In the lab, unstrained TaNO (C2/m) shows a band gap of 2.03 eV (powder, optical). γ-TaNO (-2.4% (001) biaxial strain) was studied in DD-r2SCANH, where its computed band gap equals 3.65 eV. Within AM05, ordered Ta0.5Nb0.5 in Fd-3m is found to have a computed band gap of 0.00 eV. Ba2HgO2Br2 in C2/m (ε_[001] = -1.2%, uniaxial) was studied in DFT-PBEsol, where its computed band gap equals 3.43 eV. In experiments on In2S3 (β, I41/amd), the band gap is 2.1 eV (indirect). In2S3 in Imm2 was studied in GLLB-SC, where its computed band gap equals 2.22 eV. Within DFT-HSE06, BaLa2Cu in P4mm (constrained to the BaLa2Ag lattice) is found to have a computed band gap of 0.00 eV. Within AM05, ordered Ga0.25Al0.75Sb in P-4m2 is found to have a computed band gap of 0.81 eV. Bi2O2Te in I4/mmm (-0.8% (110) biaxial strain) was studied in DFT-HSE06, where its computed band gap equals 0.33 eV. Ti3TaNb2W3Al3 in Imm2 was studied in DFT-PBEsol, where its computed band gap equals 0.00 eV.